CuC2N8·H2O (C2/c): theory against experiment

Volume
- calculated, r2SCAN: 10.38 Å³/atom
- lab: 10.31 Å³/atom (153 K, diffraction)